According to r2SCAN, SnCdAsSb (I212121, No. 24) has a lowest optical phonon at the zone centre (negative if imaginary) of 37.24 cm⁻¹, a mean lattice thermal conductivity at 300 K of 5.017 W/(m K) and a mean lattice thermal conductivity at 300 K with a single isotope of each element of 5.066 W/(m K).
At the HSE06+D3(BJ) level, N (C2/c) (-1% uniaxial strain along [001]) shows a theoretical smallest direct gap of 9.697 eV. In experiments on N2 (Pa-3), the optical gap is 8.5 eV (film, 6 K, VUV absorption).
At the r2SCAN level, dicobalt nitride (Pnnm, No. 58) (under +1.8% shear between [001] and [100]) shows a density of states within about 0.2 eV of the Fermi level of 0.793 states/eV per atom, an energy relative to the unstrained cell of 1.074 meV/atom and a shear stress of 2.135 GPa.
At the OFR2 level, Ti4Si3GeTe4 (I-42m, No. 121) (remark: doubtful: it relaxed to a cell whose proportions differ from the given one's by over 8%) shows a density of states within about 0.4 eV of the Fermi level of 0.329 states/eV per atom.
According to PBEsol, CuPdSrGe2 (I-4m2, No. 119) has an elastic constant C33 of 132.0 GPa, an elastic constant C44 of 35.53 GPa, a Drude plasma energy (mean over directions) of 5.457 eV, a Drude plasma energy (in the basal plane) of 5.103 eV, a Drude plasma energy (along c) of 6.103 eV and a resistivity times mean free path, ρλ (mean over directions) of 11.88 10⁻¹⁶ Ω m².
According to SCAN+rVV10, BiHgLiF6 (P3, No. 143) has an energy of formation of -2.36 eV/atom.
According to WC, YInGa2N4 (I-4) has a mean electron mass of 0.19 m_e.
At the r²SCAN+SOC level, GaIn4P4As (Imm2, No. 44) (using the In4GaP4Sb cell parameters) shows a theoretical smallest direct gap of 0.582 eV.
At the MACE-MPA-0 (machine-learned potential) level, GeSi7C2 (R3m, No. 160) (2 GPa) shows a volume of 16.2 Å³/atom.
According to r2SCAN, BaSrPd2As2 (P-3m1) has a density of states within about 0.2 eV of the Fermi level of 0.674 states/eV per atom, a Drude plasma energy (mean over directions) of 4.421 eV, a Drude plasma energy (in the basal plane) of 5.366 eV, a Drude plasma energy (along c) of 1.027 eV, a resistivity times mean free path, ρλ (mean over directions) of 17.50 10⁻¹⁶ Ω m² and a resistivity times mean free path, ρλ (in the basal plane) of 12.64 10⁻¹⁶ Ω m².
At the MS-PBEl level, Cd5Mg2STe6 (R3m, No. 160) (+2.4% (0001) biaxial strain, out-of-plane dimension fixed) shows a theoretical smallest direct gap of 0.737 eV.
According to PET-MAD-S 1.6 (machine-learned potential), Zn3Cd2STe4 (R3m, No. 160) has a shear modulus (Hill average) of 18.60 GPa, a Young's modulus (Hill average) of 49.06 GPa, an elastic constant C11 of 69.71 GPa, an elastic constant C12 of 30.59 GPa, an elastic constant C13 of 29.33 GPa and an elastic constant C33 of 91.07 GPa.
According to r2SCAN, Sr2CuO3 (Immm) (+2.4% biaxial strain in the (001) plane) (remark: without LO-TO splitting) has a top optical phonon of 512 cm-1.
At the PBEsol level, ZrRhPdAu (Pmmm) shows a volume of 15.9 Å³/atom.
According to PBEsol, Y4S4TeSe (C2/m) has an energy of formation of -1.98 eV/atom.
According to r2SCAN, Al2GaInN4 (C2/m, No. 12) has a theoretical smallest direct gap of 2.799 eV.
At the HSE06 level, TiNbGe (I4/mmm, No. 139) shows an energy of formation of -0.59 eV/atom.
According to r²SCAN+rVV10, RhSn2 (I4/mcm) has a density of states within about 0.2 eV of the Fermi level of 0.360 states/eV per atom.
According to r2SCAN, rhombohedral BiAlO3 (R3c) (+4.5% shear strain between [1-100] and [11-20]) has a mean distance to the nearest neighbour of 1.950 Å, a shortest distance from O to its first shell of neighbours of 1.858 Å and a longest distance from O to its first shell of neighbours of 2.022 Å.
At the LAK level, Pt2ZrSSe5 (Cm, No. 8) shows a theoretical band gap of 0.86 eV.
At the r2SCAN level, GaIn3YN5 (R3m, No. 160) shows a theoretical smallest direct gap of 0.600 eV.
At the HSE12s level, rock-salt strontium oxide (Fm-3m, No. 225) (biaxial ε∥ = -1.2%, (110) plane) shows a theoretical smallest direct gap of 5.057 eV. In experiments on unstrained SrO (NaCl type, Fm-3m), the smallest direct gap is 5.79 eV (single crystal, 2 K, direct gap at X point).
At the HSE06 level, GeSn3O8 (C2/m, No. 12) (using the HfSn3O8 cell parameters) shows a theoretical band gap of 1.97 eV.
At the r²SCAN+D3(BJ) level, AgCaSeCl (R-3m, No. 166) shows a volume of 24.2 Å³/atom.